Computed values

[r²SCAN] TiMoN2 (P-6m2), (11-20) face, slab thickness = 7.0 Å: near-Fermi-level density of states (DOS, window half-width ≈ 0.2 eV) = 0.602 states/eV per atom
[PBE+D3(BJ)] Ti2NbSnS8 (P-1): calculated E_g = 0.00 eV
[LDA] Ge2Sb2Se5 (Cm): minimum interatomic distance = 2.559 angstrom
[PBEsol] TiAl2 (Cmmm), (010) surface, 12.1 Å film: average distance from each atom to its closest neighbor = 2.707 angstrom, film thickness (nucleus to nucleus) = 10.26 angstrom, minimum interatomic distance = 2.662 angstrom
[LDA] CaF2-type cobalt disilicide, (111) face, slab thickness = 9.2 Å (remark: doubtful: it includes the strain energy of another functional's geometry): surface energy per unit area = 1.92 J/m^2
[PET-MAD-S 1.6 (machine-learned potential)] titanium dioxide(B) (C2/m), (110) face, slab thickness = 7.1 Å: surface energy per unit area = 0.73 J/m^2; vs experiment: TiO2 (rutile, P42/mnm): mean surface energy = 2.2 J/m² (calorimetry)
[r²SCAN] Y2O2Te (yttrium oxytelluride) (I4/mmm), neutral Te-site vacancy, relative to the pure elements, supercell of 25 atoms: formation enthalpy = 3.91 eV
[PBEsol] hexagonal indium nitride, (11-20) face, slab thickness = 7.1 Å: surface energy per unit area = 1.43 J/m^2
[PBE] Pb3SSe2 (Immm), (001) surface, 19.6 Å film: ionization potential (IP) = 4.51 eV
[SevenNet-0 (machine-learned potential)] LiTaO3 (lithium tantalate) (R-3c): average volume per atom = 11.0 Å3/atom; vs experiment: LiTaO3 (R3c): volume = 10.57 Å³/atom (293 K, diffraction)
[PET-OMat-S (machine-learned potential)] In4Ga2As5Sb (P3m1): elastic modulus C44 = 23.52 GPa, Poisson's ratio (Hill) = 0.269, Vickers hardness (empirical model) = 4.002 GPa
[PBE] In5GaSb2As4 (Pm): formation enthalpy = -0.20 eV per atom
[PBE] CaTe (calcium telluride), (110)-cut slab, thickness ≈ 9 Å, Mg substituted for the outermost Ca: EA = 4.15 eV
[PBEsol] In3Ga3P3Sb2As (Cm): average distance from As to its 4 nearest neighbors = 2.563 angstrom, average distance from Sb to its 4 nearest neighbors = 2.708 angstrom
[LDA] SiGe5 (I-4m2), (100) face, 4.0 Å thick hydrogen-passivated film: EA = 2.53 eV
[r²SCAN] full-Heusler MnNi2Sb, Sn at the Sb position, 1 out of 8: near-Fermi-level density of states (DOS, window half-width ≈ 0.4 eV) = 0.489 states/eV per atom, spin polarization P close to the Fermi level = -16.02 %, total spin moment per cell = 34.87 μ_B, maximum atom-resolved spin moment = 3.819 μ_B
[AM05] Ni2InSb (Pmn2_1): average volume per atom = 16.1 Å3/atom
[BLYP] antifluorite magnesium silicide, (110) face, slab thickness = 11.2 Å (remark: doubtful: it includes the strain energy of another functional's geometry): surface energy per unit area = 0.62 J/m^2
[r²SCAN] Al2NP (P-4m2), (100) face, slab thickness = 16.0 Å: ionization potential (IP) = 5.00 eV
[rigid-ion Morse (force field)] TiSiO4 (titanium orthosilicate) (I-4m2): average volume per atom = 10.2 Å3/atom
[r²SCAN] cadmium tin phosphide chalcopyrite: formation enthalpy = -0.17 eV per atom; vs experiment: formation enthalpy = -89.8 kJ/mol
[RPBE] Ga2PAs (Pmc21), (110) surface, 6.9 Å film (remark: doubtful: it includes the strain energy of another functional's geometry): surface energy per unit area = 0.46 J/m^2
[PBEsol] Ag2PdSn (Pmmn), (100) surface, 7.0 Å film: near-Fermi-level density of states (DOS, window half-width ≈ 0.2 eV) = 0.408 states/eV per atom
[MACE-MPA-0 (machine-learned potential)] ordered Ni3Ge0.5Si0.5 (P4/mmm): average volume per atom = 11.1 Å3/atom